First-principles data

Within DFT (LDA), Li4Zn4AsP3 (P-43m) is found to have a polycrystalline longitudinal sound velocity of 5.978 km/s, an aggregate shear-wave velocity VS of 3.617 km/s and a Debye temperature derived from elastic moduli of 480.9 K. Within DFT (LDA), Rb2BiAsO6 (Fm-3m, No. 225) is found to have a polycrystalline longitudinal sound velocity of 5.150 km/s, an aggregate shear-wave velocity VS of 3.416 km/s and a Debye temperature derived from elastic moduli of 466.6 K. Within RPBE, zincblende InAs (remark: doubtful: the k-mesh, or the interpolation on it, may be too coarse) is found to have a polycrystalline longitudinal sound velocity of 3.701 km/s, an aggregate shear-wave velocity VS of 1.934 km/s and a Debye temperature derived from elastic moduli of 204.7 K. Measurements on it find a longitudinal speed of sound of 4.28 km/s, a transverse speed of sound of 2.35 km/s and a Debye temperature of 249 K (sphalerite). Li8SeS3 (Pm-3m, No. 221) was studied in DFT-PBE, where its polycrystalline longitudinal sound velocity equals 6.362 km/s, its aggregate shear-wave velocity VS equals 3.953 km/s and its Debye temperature derived from elastic moduli equals 513.1 K. zincblende CdTe was studied in Stillinger-Weber (force field), where its polycrystalline longitudinal sound velocity equals 3.435 km/s, its aggregate shear-wave velocity VS equals 1.843 km/s and its Debye temperature derived from elastic moduli equals 189.2 K. In the lab, it shows a longitudinal speed of sound of 3.4 km/s (zincblende, 300 K), a transverse speed of sound of 1.7 km/s (zincblende, 300 K) and a Debye temperature of 160 K (zincblende, calorimetric, low-temperature limit). spinel CdAl2S4 was studied in PET-OMat-S (machine-learned potential), where its polycrystalline longitudinal sound velocity equals 5.815 km/s, its aggregate shear-wave velocity VS equals 2.885 km/s and its Debye temperature derived from elastic moduli equals 355.7 K. Within GFN1-xTB (tight binding), InGa2Al2P5 (Pm, No. 6) is found to have a polycrystalline longitudinal sound velocity of 5.804 km/s, an aggregate shear-wave velocity VS of 3.104 km/s and a Debye temperature derived from elastic moduli of 364.6 K. Within rigid-ion Morse (force field), normal spinel Zn2SnO4 is found to have a polycrystalline longitudinal sound velocity of 5.840 km/s, an aggregate shear-wave velocity VS of 2.758 km/s and a Debye temperature derived from elastic moduli of 412.5 K. Within GFN1-xTB (tight binding), zincblende GaAs is found to have a polycrystalline longitudinal sound velocity of 4.300 km/s, an aggregate shear-wave velocity VS of 2.312 km/s and a Debye temperature derived from elastic moduli of 266.0 K. In the lab, it shows a longitudinal speed of sound of 5.24 km/s, a transverse speed of sound of 3.35 km/s (single crystal, 300 K, piezoelectrically active shear mode) and a Debye temperature of 345 K. Within vdW-DF-C09, YHfNi4 (F-43m, No. 216) is found to have a polycrystalline longitudinal sound velocity of 5.238 km/s, an aggregate shear-wave velocity VS of 2.744 km/s and a Debye temperature derived from elastic moduli of 380.6 K. Sn2GeSi5 (Amm2, No. 38) was studied in GFN1-xTB (tight binding), where its polycrystalline longitudinal sound velocity equals 5.591 km/s, its aggregate shear-wave velocity VS equals 2.829 km/s and its Debye temperature derived from elastic moduli equals 325.1 K. Mg2Si2AsP3 (C2, No. 5) was studied in DFT-PBEsol, where its polycrystalline longitudinal sound velocity equals 6.506 km/s, its aggregate shear-wave velocity VS equals 3.387 km/s and its Debye temperature derived from elastic moduli equals 407.0 K. Within DFT-PBE, diamond cubic Si is found to have a polycrystalline longitudinal sound velocity of 8.687 km/s, an aggregate shear-wave velocity VS of 5.228 km/s and a Debye temperature derived from elastic moduli of 628.8 K. Measurements on Si (Fd-3m) find a longitudinal speed of sound of 9 km/s (293 K), a transverse speed of sound of 5.34 km/s and a Debye temperature of 650 K (diamond, 0 K). Within DFT-PBEsol, Ba2SrPt3Sb3 (R32, No. 155) is found to have a polycrystalline longitudinal sound velocity of 3.341 km/s, an aggregate shear-wave velocity VS of 1.632 km/s and a Debye temperature derived from elastic moduli of 179.8 K. rocksalt NaCl was studied in DFT (LDA), where its polycrystalline longitudinal sound velocity equals 4.862 km/s, its aggregate shear-wave velocity VS equals 2.760 km/s and its Debye temperature derived from elastic moduli equals 333.5 K. In the lab, it shows a longitudinal speed of sound of 4.666 km/s (isotropic speed), a transverse speed of sound of 2.62 km/s (isotropic average) and a Debye temperature of 281 K (rock salt). B2 MgAu (Pm-3m) was studied in PET-MAD-S 1.6 (machine-learned potential), where its polycrystalline longitudinal sound velocity equals 3.319 km/s, its aggregate shear-wave velocity VS equals 1.670 km/s and its Debye temperature derived from elastic moduli equals 214.2 K. SrBiSbO6 (P312) was studied in DFT-PBEsol, where its polycrystalline longitudinal sound velocity equals 4.801 km/s, its aggregate shear-wave velocity VS equals 2.581 km/s and its Debye temperature derived from elastic moduli equals 345.8 K. Within PET-OMAD-S (machine-learned potential), face-centered cubic Rh is found to have a polycrystalline longitudinal sound velocity of 6.355 km/s, an aggregate shear-wave velocity VS of 3.745 km/s and a Debye temperature derived from elastic moduli of 519.2 K. In the lab, Rh (Fm-3m) shows a longitudinal speed of sound of 6 km/s, a transverse speed of sound of 3.64 km/s and a Debye temperature of 480 K (compiled low-temperature limit). Within MACE-MPA-0 (machine-learned potential), PbNbO3 (Pm-3m) is found to have a polycrystalline longitudinal sound velocity of 5.357 km/s, an aggregate shear-wave velocity VS of 2.370 km/s and a Debye temperature derived from elastic moduli of 330.9 K. Within PET-MAD-S 1.6 (machine-learned potential), In6Al2As5PSb2 (Imm2) is found to have a polycrystalline longitudinal sound velocity of 4.176 km/s, an aggregate shear-wave velocity VS of 2.241 km/s and a Debye temperature derived from elastic moduli of 244.7 K. Within Stillinger-Weber (force field), zincblende HgSe is found to have a polycrystalline longitudinal sound velocity of 3.050 km/s, an aggregate shear-wave velocity VS of 1.510 km/s and a Debye temperature derived from elastic moduli of 165.9 K. In experiments on it, the Debye temperature is 153 K (sphalerite, 0 K). Within PET-OMAD-S+D3(BJ) (machine-learned potential), cubic BAs is found to have a polycrystalline longitudinal sound velocity of 7.340 km/s, an aggregate shear-wave velocity VS of 4.552 km/s and a Debye temperature derived from elastic moduli of 630.5 K. In experiments on BAs (F-43m), the Debye temperature is 800 K (zincblende). Within AM05, coloradoite (HgTe) (remark: doubtful) is found to have a polycrystalline longitudinal sound velocity of 2.629 km/s, an aggregate shear-wave velocity VS of 1.196 km/s and a Debye temperature derived from elastic moduli of 122.6 K. In the lab, it shows a longitudinal speed of sound of 2.76 km/s (298 K) and a Debye temperature of 141.5 K. Within DFT-r2SCAN, cubic CaSnO3 is found to have a polycrystalline longitudinal sound velocity of 7.548 km/s, an aggregate shear-wave velocity VS of 4.264 km/s and a Debye temperature derived from elastic moduli of 600.3 K. As measured, CaSnO3 (orthorhombic, Pnma) has a longitudinal speed of sound of 6.97 km/s (polycrystal). As measured, CaSnO3 (perovskite structure, Pnma) has a transverse speed of sound of 3.87 km/s (polycrystal). Al6As3PSb2 (C2, No. 5) was studied in PET-OMat-S (machine-learned potential), where its polycrystalline longitudinal sound velocity equals 5.467 km/s, its aggregate shear-wave velocity VS equals 3.099 km/s and its Debye temperature derived from elastic moduli equals 350.2 K. rock-salt SnS (Fm-3m) was studied in DFT-r2SCAN, where its polycrystalline longitudinal sound velocity equals 4.489 km/s, its aggregate shear-wave velocity VS equals 2.518 km/s and its Debye temperature derived from elastic moduli equals 287.4 K. In experiments on SnS (Pnma), the longitudinal speed of sound is 3715 m/s (ultrasonic pulse echo) and the transverse speed of sound is 1701 m/s (ultrasonic pulse echo). In experiments on SnS (phase not stated), the Debye temperature is 270 K (80 K). vacancy-ordered double perovskite Rb2SnCl6 was studied in SevenNet-0 (machine-learned potential), where its polycrystalline longitudinal sound velocity equals 1.755 km/s, its aggregate shear-wave velocity VS equals 0.683 km/s and its Debye temperature derived from elastic moduli equals 72.70 K. InGa5P3As3 (Cm, No. 8) was studied in GFN1-xTB (tight binding), where its polycrystalline longitudinal sound velocity equals 4.873 km/s, its aggregate shear-wave velocity VS equals 2.677 km/s and its Debye temperature derived from elastic moduli equals 310.6 K. Within PET-OMAD-S (machine-learned potential), rock-salt HfC (Fm-3m) is found to have a polycrystalline longitudinal sound velocity of 5.841 km/s, an aggregate shear-wave velocity VS of 3.520 km/s and a Debye temperature derived from elastic moduli of 502.7 K. In the lab, it shows a Debye temperature of 552 K (NaCl type, from elastic constants). Within PW91, Nb6AlIr (Pm-3, No. 200) is found to have a polycrystalline longitudinal sound velocity of 5.795 km/s, an aggregate shear-wave velocity VS of 3.080 km/s and a Debye temperature derived from elastic moduli of 394.4 K. Within PET-OMAD-S (machine-learned potential), Al2InGa3Sb6 (P31m, No. 157) is found to have a polycrystalline longitudinal sound velocity of 3.970 km/s, an aggregate shear-wave velocity VS of 2.185 km/s and a Debye temperature derived from elastic moduli of 234.3 K. In3GaSbP3 (Amm2, No. 38) was studied in MACE-MPA-0 (machine-learned potential), where its polycrystalline longitudinal sound velocity equals 4.520 km/s, its aggregate shear-wave velocity VS equals 2.366 km/s and its Debye temperature derived from elastic moduli equals 261.8 K.